Computed values

compound	space group	system	method	volume [Å³ per atom]	observed
ZnTe	-	-1% biaxial strain in the (001) plane	r2SCAN+D3(BJ)	27.8	unstrained ZnTe (F-43m): volume 28.22 Å³/atom (diffraction)
BaSrNiAsO6	F-43m	+2% uniaxial strain along [001]	PET-MAD-S 1.6 (machine-learned potential)	11.7	-
Ni3Fe	R-3m	+1.5% biaxial strain in the (0001) plane	PET-OMat-S (machine-learned potential)	11.2	unstrained Ni3Fe (Pm-3m): volume 11.14 Å³/atom (diffraction)
Ruddlesden-Popper Sr2TiO4	I4/mmm	at 4 GPa	CHGNet 0.3.0 (machine-learned potential)	13.5	Sr2TiO4 (I4/mmm) at ambient pressure: volume 13.58 Å³/atom (diffraction)